Sc₄Pt₂Zn in R3̄m by DFT-HSE06 => density of states within about 0.4 eV of the Fermi level 0.523 states/eV per atom
Fe4Ni5 in I4/mmm, (100) surface, 7.5 Å film by DFT-r2SCAN => work function 4.17 eV
Ti6SnSb2 in P-62m by DFT-PBEsol => density of states within about 0.2 eV of the Fermi level 0.723 states/eV per atom, shear modulus (Hill average) 39.10 GPa, Young's modulus (Hill average) 106.0 GPa, elastic constant C11 179.5 GPa, elastic constant C12 117.9 GPa, elastic constant C13 93.93 GPa
SnS in I4/m, (100) surface plane, 11.1 Å thick film by DFT-r2SCAN => ionization potential 5.37 eV [experiment: SnS (Pnma): ionisation energy = 4.71 eV (single crystal, (100) face, XPS valence band edge and secondary electron cutoff)]